Simulation summary

Compound  Symmetry  Case  lab value  Theory  Remark  Result
Al$_6$P$_3$Sb$_2$As  Pm  -  -  r²SCAN  -  mixing enthalpy with respect to Pm Al$_2$PAs and Pm Al$_2$PSb 16.54 meV per atom
CoNiB$_2$(110) surface  Amm2  film thickness 4.1 Å  -  GGA-PBEsol  -  average distance from each atom to its closest neighbor 1.886 Å; slab thickness d between the centres of the outermost atoms 2.931 Å; minimum distance between any two atoms 1.768 Å
Cd$_3$SeS$_2$  Imm2  $\mathrm{Te_{S}}$ defect, 1 in every 10 substituted  -  PBE0@PBE  -  theoretical largest energy gap near the Fermi level 2.470 eV; theoretical energy gap between occupied and unoccupied states 2.470 eV
MnFe$_2$Ni  P4/mmm  -  -  LDA  doubtful  single-crystal elastic constant C11 526.5 GPa; single-crystal elastic constant C12 66.52 GPa; single-crystal elastic constant C13 197.1 GPa; single-crystal elastic constant C33 371.7 GPa; single-crystal elastic constant C44 193.5 GPa; Voigt-Reuss-Hill Poisson ratio ν$_{VRH}$ 0.270
BaSrCuO3  C2/m  (100) surface, 6.5 Å film  -  GGA-PBE  -  average distance from each atom to its closest neighbor 2.194 Å; slab thickness d between the centres of the outermost atoms 4.067 Å; minimum distance between any two atoms 1.941 Å
KLiZnS$_2$(100) surface  I$\bar{4}$m2  film thickness 5.9 Å  -  GGA-PBE  -  ionization potential 4.53 eV
HfTiGe$_2$O$_8$  I$\bar{4}$m2  -  -  PBE+U  -  mean atomic volume 11.5 Å³ per atom
Fe2CoNi  P4/mmm  -  -  AM05  doubtful: the cell's symmetry or starting geometry may have kept it from a lower structure  density of states within about 0.2 eV of the Fermi energy 1.182 states/eV per atom; spin polarization ratio near the Fermi energy -74.52 %; highest spin magnetic moment among all atomic sites 2.705 μ_B
wurtzite magnesia(10$\bar{1}$0) surface  P6$_3$mc  film thickness 14.3 Å  MgO (Fm-3m): mean surface energy 1 J/m² (298 K, in vacuum or inert gas)  SevenNet-0 (machine-learned potential)  -  γ$_{surf}$ 1.27 J/m²
MgFeF$_4$(100) surface  Cmmm  film thickness 10.0 Å  -  GGA-PBEsol  -  highest spin magnetic moment among all atomic sites 3.718 μ_B
6H-ZnS  P63mc  -  ZnS (4-layer polytype, P63mc): volume 19.81 Å³/atom (diffraction)  SevenNet-0 (machine-learned potential)  -  mean atomic volume 20.3 Å³ per atom
MgPtTiO$_4$  Imma  -  -  GGA-PBEsol  -  unit cell dimension a 5.710 Å; length of lattice vector b 5.909 Å; lattice parameter c 9.838 Å; crystallographic density D$_x$ 6.628 g/cm³; average distance from each atom to its closest neighbor 1.991 Å; average nearest-neighbor distance around Ti (CN = 6) 2.000 Å
Cu2FeSnS4  Fmm2  Ga substituting for Sn, 1 in 4  -  GGA-PBEsol  -  substitutional energy -0.82 eV
cuprous sulfate (Cu$_2$SO$_4$)  Fddd  2D sheet, layer count 2  -  r²SCAN+D4  -  cleaving energy 0.55 J/m²
Hg$_2$ZnTe$_2$S  Cm  -  -  GGA-PBE  -  average nearest-neighbor distance around Te (CN = 4) 2.794 Å; average nearest-neighbor distance around S (CN = 4) 2.568 Å
ordered Mg$_{0.2}$Zn$_{0.8}$S(11$\bar{2}$0) surface  R3m  film thickness 5.8 Å  -  r²SCAN  -  ionization potential 6.34 eV
ordered Ge$_{1.5}$Si$_{1.5}$N$_4$  P31c  -  -  GGA-PBE  -  unit cell dimension a 8.023 Å; lattice parameter c 5.832 Å
rubidium cadmium tribromide (RbCdBr$_3$)  Pm$\bar{3}$m  -  -  rev-vdW-DF2  -  G$_H$ 12.95 GPa; E$_{VRH}$ 33.68 GPa; single-crystal elastic constant C11 53.53 GPa; single-crystal elastic constant C12 15.51 GPa; single-crystal elastic constant C44 9.97 GPa; Voigt-Reuss-Hill Poisson ratio ν$_{VRH}$ 0.301
TaW$_7$N$_8$  Pm  $\mathrm{Bi_{W}}$ defect (site 1 of 7), 1 in every 14 substituted  -  r²SCAN+D3(BJ)-ATM  -  density of states within about 0.4 eV of the Fermi energy 0.312 states/eV per atom
In$_5$NAs$_4$(11$\bar{2}$0) surface  R3m  film thickness 4.2 Å  -  GGA-PBE  -  ionization potential 5.23 eV
ordered W$_{0.5}$Mo$_{0.5}$Si$_2$(100) surface  C2/m  film thickness 8.1 Å  -  RPBE  -  theoretical band gap 0.00 eV
Si3H  P-3m1  sheet, 1 layer  -  GLLB-SC  -  directionally averaged hole effective mass (harmonic mean) 0.233 m₀
HfNbSi$_2$O$_8$  I$\bar{4}$m2  $\mathrm{Ge_{Si}}$ defect (site 1 of 2), 1 in every 6 substituted  -  GGA-PBE  doubtful: the average over energy may be far from the value at the Fermi level itself, and can even change the other way  density of states within about 0.4 eV of the Fermi energy 0.235 states/eV per atom
CoCuGe$_2$(100) surface  Pmn2$_1$  film thickness 5.2 Å  -  PET-OMat-S (machine-learned potential)  -  γ$_{surf}$ 1.25 J/m²